crystal; space group; system; experiment; theory; volume per atom [Å³ per atom]
rhombohedral BeZn5S4Te2; R3; -; -; r²SCAN; 21.4
trigonal Hf3Ta2RuN6; P3m1; -; -; SevenNet-l3i5 (machine-learned potential); 11.3
tetragonal RuCo2NiAl4; P4/mmm; under biaxial strain of -1.2% in the (100) plane; -; GGA-PBEsol; 11.8
cubic LiLuNiPb; F-43m; under biaxial strain of +1.5% in the (001) plane; -; r²SCAN; 17.6
orthorhombic Zn2CdTe3; Cmc2_1; -; -; MACE-MPA-0+D3(BJ) (machine-learned potential); 30.7
tetragonal yttrium tantalate (YTaO4); P-4m2; pressurized to 5 GPa; YTaO4 (P2/c) at ambient pressure: volume 12.21 Å³/atom (diffraction); GGA-PBEsol; 11.0
rhombohedral Mg7S5Se2; R-3m; under biaxial strain of -0.8% in the (0001) plane; -; GGA-PBEsol; 17.9
trigonal Ca2AsI; P3m1; -; Ca2AsI (R-3m): volume 31.10 Å³/atom (diffraction); GGA-PBEsol; 33.3